| Crystal | Symmetry | System | Theory | Remark | Result | observed |
|---|---|---|---|---|---|---|
| antifluorite Be2B | Fm-3m | - | PBE+D3 | - | volume 7.6 A^3/atom | volume = 8.49 Å³/atom (diffraction) |
| layered perovskite La<sub>2</sub>O<sub>7</sub>Ti<sub>2</sub> | P2<sub>1</sub>, no. 4 | - | r2SCANh | of the electrons alone, at long wavelengths | refraction index 2.20; birefringence Δn 0.0939 | - |
| rock-salt CaSe | Fm-3m | - | r2SCAN0 | without LO-TO splitting | highest Γ-point phonon frequency 183 cm⁻¹ | highest zone-centre phonon = 168 cm⁻¹ (single crystal, infrared reflection) |
| Ag<sub>3</sub>O<sub>4</sub>P | P-43n, no. 218 | - | DFT (r2SCAN) | - | formation energy from the elements -1.22 eV atom⁻¹ | formation enthalpy = -988.31 kJ/mol |
| lacunar spinel GaNb<sub>4</sub>S<sub>8</sub> | - | - | PBE+D3 | - | local spin moment on Nb 0.00 Bohr magnetons | - |
| O<sub>21</sub>Pb<sub>4</sub>Se<sub>6</sub>V<sub>2</sub> | Fdd2, no. 43 | - | hybrid DFT (HSE06) | - | a 12.468 angstrom; b 25.670 angstrom; c lattice constant 13.298 angstrom | a = 12.215, b = 25.029 Å (single crystal, 296 K, single-crystal X-ray diffraction, on the paper's own axes) |
| CsCl-type AgLa | Pm-3m, no. 221 | on the r2SCAN structure | RPA | - | formation energy from the elements -0.18 eV atom⁻¹ | - |
| AgAlTe<sub>2</sub> | I-42d, no. 122 | - | r2SCAN+D4 | - | formation energy from the elements -0.41 eV atom⁻¹ | - |
| CHf<sub>2</sub>Sn MAX phase | - | - | r2SCAN+D3 | - | a 3.314 angstrom; c lattice constant 14.386 angstrom | a = 3.32, c = 14.388 Å |
| fcc Ca | Fm-3m | - | rev-vdW-DF2 | - | elastic stiffness coefficient c<sub>33</sub> 22.3 GPa; elastic stiffness coefficient c<sub>44</sub> 11.5 GPa; elastic stiffness coefficient c<sub>66</sub> 11.5 GPa | C44 = 14 GPa (single crystal) |
| B2 GaRu | - | - | SCAN | - | net magnetic moment μ 0.00 μB per atom | - |
| CaTi2O4-type Cr<sub>2</sub>MgO<sub>4</sub> | - | - | B3LYP | - | modulus of elasticity in shear (isotropic) 94.9 GPa; polycrystalline elastic modulus E 244 GPa; polycrystalline Poisson's ratio ν 0.288; elastic stiffness coefficient c<sub>11</sub> 394 GPa; elastic stiffness coefficient c<sub>12</sub> 104 GPa; elastic stiffness coefficient c<sub>13</sub> 66.9 GPa | - |
| zircon GdO<sub>4</sub>V | - | - | PBE0 | - | local spin moment on Gd 6.89 Bohr magnetons | - |
| BSb | F-43m, no. 216 | - | HSE06+D3 | - | a 5.166 angstrom | - |
| YAB (Al<sub>3</sub>B<sub>4</sub>O<sub>12</sub>Y) | - | - | revTPSS | - | modulus of elasticity in shear (isotropic) 83.1 GPa; polycrystalline elastic modulus E 218 GPa; polycrystalline Poisson's ratio ν 0.313; elastic stiffness coefficient c<sub>11</sub> 391 GPa; elastic stiffness coefficient c<sub>12</sub> 205 GPa; elastic stiffness coefficient c<sub>13</sub> 94.7 GPa | C11 = 404.7 GPa (295 K, ultrasonic pulse-echo), C12 = 211.4 GPa (295 K, ultrasonic pulse-echo), C13 = 97.5 GPa (295 K, ultrasonic pulse-echo) |
| KInSe2 | C2/c | - | DFT (r2SCAN) | - | volume 32.2 A^3/atom | volume = 31.17 Å³/atom (diffraction) |
| CGeTi<sub>2</sub> MAX phase | - | - | optB86b-vdW | - | a 3.075 angstrom; c lattice constant 12.902 angstrom | a = 3.079, c = 12.93 Å (H-phase, X-ray diffraction) |
| α-Zr | P63/mmc | - | revPBE+D3 | - | a 3.165 angstrom; c lattice constant 5.090 angstrom | a = 3.23, c = 5.14 Å (α) |
| EuKPSe<sub>4</sub> | P2<sub>1</sub>/m, no. 11 | - | r2SCANh | - | local spin moment on Eu 6.92 Bohr magnetons | - |
| Tl2Cd2(SO4)3 | P213 | - | hybrid DFT (HSE06) | - | formation energy from the elements -1.41 eV atom⁻¹ | - |
| C<sub>2</sub>LaNi | Amm2, no. 38 | - | DFT (PBEsol) | - | volume 13.5 A^3/atom | - |
| orthorhombic perovskite O<sub>3</sub>ScTb | - | - | vdW-DF-cx | - | volume 12.2 A^3/atom | volume = 12.39 Å³/atom (diffraction) |
| rock-salt EuS | - | - | rev-vdW-DF2 | - | B<sub>0</sub> 58 GPa | bulk modulus = 61 GPa (cubic) |
| rock-salt NiO | - | - | LAK | - | a 4.224 angstrom | a = 4.17 Å (rock-salt, paramagnetic phase, approximate) |